Calculated properties

formula, space group, case, observed, functional, remark, result
rock salt hafnium(IV) carbide, No. 225, -, "shear modulus 193 GPa (B1 NaCl), Young's modulus 460 GPa, C11 500 GPa (B1 NaCl, 298 K), C12 114 GPa (B1 NaCl, 298 K), C44 180 GPa", DFT (LDA), -, density of states within about 0.2 eV of the Fermi level 0.143 states/eV per atom; shear modulus (Hill average) 200.8 GPa; Young's modulus (Hill average) 482.0 GPa; elastic constant C11 584.1 GPa; elastic constant C12 109.9 GPa; elastic constant C44 179.7 GPa
PtAuSb₂, No. 164, keeping the PtAuBi₂ lattice, -, DFT-PBEsol, -, density of states within about 0.2 eV of the Fermi level 0.482 states/eV per atom; mean Fermi velocity 6.078 10⁵ m/s
Nd₂InGa, No. 123, keeping the La₂InGa lattice, -, DFT-PBEsol, doubtful, density of states within about 0.2 eV of the Fermi level 2.732 states/eV per atom; mean Fermi velocity 0.915 10⁵ m/s
BaAuRhP₂, No. 119, -, -, DFT-r2SCAN, -, density of states within about 0.2 eV of the Fermi level 0.698 states/eV per atom; shear modulus (Hill average) 23.38 GPa; Young's modulus (Hill average) 63.07 GPa; elastic constant C11 122.1 GPa; elastic constant C12 35.49 GPa; elastic constant C13 55.19 GPa
Fe₂Pt₇, No. 69, -, -, DFT (LDA), -, density of states within about 0.2 eV of the Fermi level 0.892 states/eV per atom; spin polarisation near the Fermi level -11.28 %; largest spin moment on one atom 2.936 μB
LaPdSi2, Cmcm, -, -, DFT-HSE06, "doubtful: the k-mesh, or the interpolation on it, may be too coarse", density of states within about 0.2 eV of the Fermi level 0.336 states/eV per atom
beta-chromium heminitride, -, +3% strain applied along the [11̄00] axis, -, WC, -, density of states within about 0.2 eV of the Fermi level 1.013 states/eV per atom
Ag₃InSnBi, No. 146, applied [0001]–[11̄00] shear of +4.5%, -, DFT-PBEsol, -, density of states within about 0.2 eV of the Fermi level 0.358 states/eV per atom
Sr₂Zn₄GeSi₃, No. 115, "under biaxial strain of +2% in the (001) plane, other dimensions fixed", -, rSCAN, -, density of states within about 0.2 eV of the Fermi level 0.212 states/eV per atom
Ba₂NiO₂F₂, No. 139, -, -, AM05+U, "doubtful: the run may have ended in a false, metastable or unconverged electronic or spin state", density of states within about 0.2 eV of the Fermi level 0.457 states/eV per atom; spin polarisation near the Fermi level -61.14 %; largest spin moment on one atom 0.822 μB
Cu3Au-type Ni₃Sn, -, -2.4% strain applied along the [001] axis, -, DFT-r2SCAN, "doubtful: the average over energy may be far from the value at the Fermi level itself, and can even change the other way", density of states within about 0.2 eV of the Fermi level 0.646 states/eV per atom
TiPtCo₂, No. 11, -, -, r2SCAN+rVV10, -, density of states within about 0.2 eV of the Fermi level 0.656 states/eV per atom; spin polarisation near the Fermi level -28.81 %; largest spin moment on one atom 1.740 μB
CsCl-type lanthanum monophosphide, -, -, -, PBEsol+D3, -, density of states within about 0.2 eV of the Fermi level 0.461 states/eV per atom
SnW₂Se₄Te₂, No. 156, -, -, r2SCAN+rVV10, -, density of states within about 0.2 eV of the Fermi level 0.190 states/eV per atom
SrYFe₂O₅, No. 123, -, -, OFR2, -, density of states within about 0.2 eV of the Fermi level 0.420 states/eV per atom; spin polarisation near the Fermi level -54.89 %; largest spin moment on one atom 3.325 μB
Cu4Ge, P4/nbm, -, -, DFT-PBEsol, doubtful, density of states within about 0.2 eV of the Fermi level 0.250 states/eV per atom
InAlAsSb, No. 123, -, -, PBEsol+SOC, -, density of states within about 0.2 eV of the Fermi level 0.509 states/eV per atom; mean Fermi velocity 7.549 10⁵ m/s
ScTiNi₂, No. 123, -, -, DFT (LDA), -, density of states within about 0.2 eV of the Fermi level 1.038 states/eV per atom; mean Fermi velocity 3.179 10⁵ m/s
MoNb₂AlC₃, No. 160, -, -, DFT (LDA), -, density of states within about 0.2 eV of the Fermi level 0.333 states/eV per atom
Zr2ReTe6, C2/m, -, -, rev-vdW-DF2, -, density of states within about 0.2 eV of the Fermi level 0.694 states/eV per atom
Pt₃Ni, No. 194, 8 GPa, -, SCAN, -, density of states within about 0.2 eV of the Fermi level 1.075 states/eV per atom; spin polarisation near the Fermi level -29.68 %; largest spin moment on one atom 0.992 μB
HfMoCN, P3m1, -, -, DFT-PBEsol, -, density of states within about 0.2 eV of the Fermi level 0.373 states/eV per atom
PtCu₅Al₄, No. 156, -, -, r2SCAN+D3(BJ)-ATM+SOC, doubtful, density of states within about 0.2 eV of the Fermi level 0.290 states/eV per atom
Nb₂Ru₃IrCo₂, No. 25, 15 GPa, -, BEEF-vdW, -, density of states within about 0.2 eV of the Fermi level 0.970 states/eV per atom
Ta₃TiC₂Ge₂, No. 156, -, -, HSEsol, -, density of states within about 0.2 eV of the Fermi level 0.371 states/eV per atom
VRu₈, No. 139, keeping the VNi₈ lattice, -, DFT-PBEsol, -, density of states within about 0.2 eV of the Fermi level 0.807 states/eV per atom
NbWPtCu, No. 25, -, -, DFT-PBEsol, -, density of states within about 0.2 eV of the Fermi level 0.699 states/eV per atom; mean Fermi velocity 3.835 10⁵ m/s
Ru2O3, C2/m, -, -, N12, -, density of states within about 0.2 eV of the Fermi level 0.523 states/eV per atom
HfZrRu₂N₄, No. 156, -, -, r2SCAN+D3(BJ), -, density of states within about 0.2 eV of the Fermi level 0.352 states/eV per atom
Ti₂SiCrC₄, No. 156, -, -, DFT-r2SCAN, -, density of states within about 0.2 eV of the Fermi level 0.102 states/eV per atom; spin polarisation near the Fermi level 61.11 %; shear modulus (Hill average) 71.97 GPa; Young's modulus (Hill average) 191.1 GPa; elastic constant C11 311.8 GPa; elastic constant C12 131.3 GPa
Co₂PtNi, No. 47, -, -, DFT-HSE06, -, density of states within about 0.2 eV of the Fermi level 0.488 states/eV per atom; spin polarisation near the Fermi level -57.63 %; largest spin moment on one atom 2.236 μB
Cu₃Ag, No. 221, keeping the Pt₃Ag lattice, -, DFT (LDA), -, density of states within about 0.2 eV of the Fermi level 0.372 states/eV per atom; mean Fermi velocity 8.916 10⁵ m/s